BaTiO3 [C2/m, monoclinic] | HSE06 | lattice constant a 14.10 Å | lattice constant b 3.833 Å | lattice constant c 6.674 Å | density 4.695 g/cm³ | mean distance to the nearest neighbour 1.991 Å | β of the conventional cell 113.8 °; vs expt.: BaTiO3 (tetragonal, P4mm): density = 6000 kg/m³
K2AgSb [Cmcm, orthorhombic], Cd_{Ag}, 1/8 substitution | r2SCAN | lattice constant a 10.50 Å | lattice constant b 8.423 Å | lattice constant c 6.252 Å | mean distance from the doped site to its 2 nearest neighbours 2.757 Å | change in volume per atom 0.733 %
Bi2Se2ClI [P3m1, trigonal], Ti_{Bi} (6-fold site), 1/8 substitution | r2SCAN+D3(BJ) | lattice constant a 4.128 Å | lattice constant c 12.80 Å | mean distance from the doped site to its 6 nearest neighbours 2.577 Å | change in volume per atom -2.329 %
beta-MoSi2 [P6222, hexagonal], Pb_{Si}, 1/18 substitution | r2SCAN | lattice constant a 4.647 Å | lattice constant c 6.647 Å | mean distance from the doped site to its 10 nearest neighbours 2.744 Å | change in volume per atom 3.677 %
InGa6AlSb8 [P1] | r2SCAN | lattice constant a 4.378 Å | lattice constant b 7.580 Å | lattice constant c 15.17 Å
Sr2PdCuAs2 [Amm2, orthorhombic] | r2SCAN | lattice constant a 8.818 Å | lattice constant b 4.262 Å | lattice constant c 7.388 Å | density 5.920 g/cm³ | mean distance to the nearest neighbour 2.740 Å | mean distance from Cu to its 3 nearest neighbours 2.462 Å
Ga7P6Sb [R3m, rhombohedral] | r2SCAN | lattice constant a 3.921 Å | lattice constant c 67.41 Å
CdAuSn [F-43m, cubic] | r2SCAN | lattice constant a 6.557 Å | density 10.09 g/cm³ | mean distance to the nearest neighbour 2.839 Å | mean distance from Sn to its 4 nearest neighbours 2.839 Å
TiNbZn4 [F-43m, cubic], Cu_{Zn}, 1/16 substitution | r2SCAN (remark: doubtful: the cells may be in different spin or electronic states, so their differences needn't come from the stated change) | lattice constant a 7.065 Å | mean distance from the doped site to its 6 nearest neighbours 2.480 Å | change in volume per atom 0.081 %
half-Heusler MnIrSn | r2SCAN | lattice constant a 6.152 Å | density 10.44 g/cm³ | mean distance to the nearest neighbour 2.664 Å | mean distance from Ir to its 8 nearest neighbours 2.664 Å; vs expt.: a = 6.182 Å (diffraction)
FeSbO4 [Cmmm, orthorhombic] | r2SCAN | lattice constant a 6.472 Å | lattice constant b 6.706 Å | lattice constant c 3.077 Å | density 6.009 g/cm³ | mean distance to the nearest neighbour 1.982 Å | mean distance from Sb to its 6 nearest neighbours 1.992 Å; vs expt.: FeSbO4 (rutile, P42/mnm): density = 6 g/cm³ (powder)
CdO [Fm-3m], Te substituting for Cd, 12.5% Te | r2SCAN | lattice constant a 4.819 Å | mean distance from the doped site to its 6 nearest neighbours 2.260 Å | change in volume per atom 6.052 %
Ta3O7F [Cmmm, orthorhombic] | HSE06 | lattice constant a 6.435 Å | lattice constant b 10.71 Å | lattice constant c 3.834 Å; vs expt.: a = 6.478, b = 10.496, c = 3.907 Å (on the paper's own axes)
Ti2Pt2In [P4/mbm] | r2SCAN | lattice constant a 7.365 Å | lattice constant c 3.156 Å | density 11.65 g/cm³ | mean distance to the nearest neighbour 2.688 Å | shortest distance between two atoms 2.639 Å
Fe2NiP [P1, triclinic], Mo_{Fe} (next to 7 Fe, 3 Ni and 4 P), 1/16 substitution | r2SCAN | lattice constant a 4.443 Å | lattice constant b 6.771 Å | lattice constant c 6.741 Å | mean distance from the doped site to its 14 nearest neighbours 2.661 Å | change in volume per atom 2.028 %
PbGe3SSe3 [Cm] | PBEsol | lattice constant a 13.47 Å | lattice constant b 3.978 Å | lattice constant c 6.942 Å | density 6.287 g/cm³ | mean distance to the nearest neighbour 2.659 Å | β of the conventional cell 99.75 °
HfZrTaSe6 [P3m1, trigonal], Bi_{Ta}, 1/4 substitution | r2SCAN+D3(BJ) | lattice constant a 3.747 Å | lattice constant c 18.48 Å | mean distance from the doped site to its 6 nearest neighbours 2.813 Å | change in volume per atom 3.315 %
Sb2SeTe2, atomically thin sheet | r2SCAN | lattice constant a 4.209 Å | lattice constant b 7.278 Å | height between the outermost atoms 7.534 Å
Na3Pt10Si5 [R32, rhombohedral], Au_{Pt} (site 1 of 3), 1/20 substitution | r2SCAN | lattice constant a 10.25 Å | lattice constant c 10.15 Å | mean distance from the doped site to its 3 nearest neighbours 2.658 Å | change in volume per atom 0.976 %
Zr4NbZn3 [P4/mmm, tetragonal] | r2SCAN | lattice constant a 3.394 Å | lattice constant c 13.16 Å
Ba3InSe4Cl [I4/mcm, tetragonal], Cd_{In}, 1/4 substitution | r2SCAN | lattice constant a 8.594 Å | lattice constant c 15.24 Å | mean distance from the doped site to its 4 nearest neighbours 2.594 Å | change in volume per atom -0.066 %
Na2UF6 [P-3, trigonal], Sr_{Na} (site 1 of 3), 1/8 substitution | PBEsol | lattice constant a 6.135 Å | lattice constant c 7.209 Å | mean distance from the doped site to its 6 nearest neighbours 2.402 Å | change in volume per atom 2.178 %
Ba3Sn2O7 [I4/mmm], Ta substituting for Sn, 1 in 4 | r2SCAN | lattice constant a 4.168 Å | lattice constant c 21.88 Å | mean distance from the doped site to its 6 nearest neighbours 2.004 Å | change in volume per atom 2.412 %
WPdNi6 [P4/mmm, tetragonal] | PBEsol | lattice constant a 3.587 Å | lattice constant c 7.150 Å